Computed values

tetragonal TiZr3O8 (I4/mmm, #139), pressure: 6 GPa by rigid-ion Morse (force field) -> volume per atom 11 Å3/atom
trigonal Ga5AlAs6 (P3m1, #156), uniaxially strained by +0.8% along [1-100] by PET-OMAD-S (machine-learned potential) -> volume per atom 23 Å3/atom
LiScAs2O7 (C2), +2.4% uniaxial strain along [100] by PBE -> hole effective mass (harmonic mean over directions) 3.211 m_e
cubic PbFCl (F-43m, #216) by r2SCAN -> volume per atom 23 Å3/atom; vs lab value: PbFCl (P4/nmm): volume 20.31 Å³/atom (diffraction)
cubic TaWCo4 (F-43m, #216), without spin polarization by PBEsol -> electronic DOS in a window of about ±0.2 eV centered on the Fermi energy 1.720 states/eV per atom
trigonal ScLuTi2O6 (P-3m1, #164), ε_biax = +0.8% in the (10-10) plane by SevenNet-l3i5 (machine-learned potential) -> volume per atom 12 Å3/atom
B2 ScAl (Pm-3m, #221), ε_biax = -1.5% in the (001) plane by PBEsol -> lowest Γ-point phonon frequency excluding acoustic modes (imaginary reported as negative) 292.2 cm-1
cubic NaZn2 (Fd-3m, #227), pressure: 2.5 GPa by r2SCAN (remark: doubtful) -> electronic DOS in a window of about ±0.2 eV centered on the Fermi energy 0.298 states/eV per atom
cubic calcium disilicide (Fm-3m, #225) by PBEsol -> heat of formation 0.4 eV atom⁻¹; vs lab value: CaSi2 (6-layer polytype, R-3m): formation enthalpy -113.4 kJ/mol, or -0.3918 eV/atom (powder, 298 K, Knudsen effusion mass spectrometry and microbalance)
orthorhombic La2Fe3Ge5 (Ibam, #72) by PBE -> cell parameter a 9.905 angstrom, lattice constant b 12.40 angstrom, c lattice constant 5.837 angstrom
cubic Fe3N4 (Fd-3m, #227) by HSEsol -> calculated energy gap 0.0 eV
trigonal Mg2ZnO3 (P-3m1, #164), ε_biax = +1% in the (11-20) plane by PBEsol (remark: without LO-TO splitting) -> ω_max(Γ) 606 cm-1